Simulation summary

[r2SCAN] orthorhombic Mo₂Na₂O₇ (Cmce, No. 64): V/N = 14.2 Å3/atom
[r2SCAN] SrBi6V4O20 (P-1), (1-22) surface: surface formation energy = 0.56 J m⁻²
[r2SCAN] tetragonal Al₄Co₅Si (P4/mmm, No. 123) (remark: the magnetic order is undecided): total magnetic moment per atom = 0.17 μB/atom
[r2SCAN+rVV10] orthorhombic GeSe (Cmcm, No. 63): V/N = 22.7 Å3/atom [lab value: GeSe (Pnma): volume 22.91 Å³/atom (diffraction)]
[r2SCAN] cubic GaPtTi₆ (110) surface (Pm3̄, No. 200): surface formation energy = 2.13 J m⁻²
[r2SCAN] orthorhombic GaCo₃Pr₃ (Cmcm, No. 63): V/N = 21.4 Å3/atom
[r2SCAN+U] MnO2 (I4/m): modulus of rigidity (G) = 51 GPa, modulus of elasticity in tension = 136 GPa
[G0W0 for the filled bands (from r2SCAN, with r2SCAN's spin-orbit coupling)] orthorhombic InKF₄ (Cmcm, No. 63): computed G0W0 band gap = 9.02 eV, computed G0W0 band gap minus upper valence band width = 3.94 eV, upper valence bandwidth (G₀W₀) = 5.08 eV, QP bandgap minus outer core band depth from the valence band edge (one-shot GW) = -1.48 eV, G0W0 binding energy of the outermost core band relative to the valence band maximum = 10.50 eV, separation between the top of the outermost core band and the bottom of the band just above it = 5.42 eV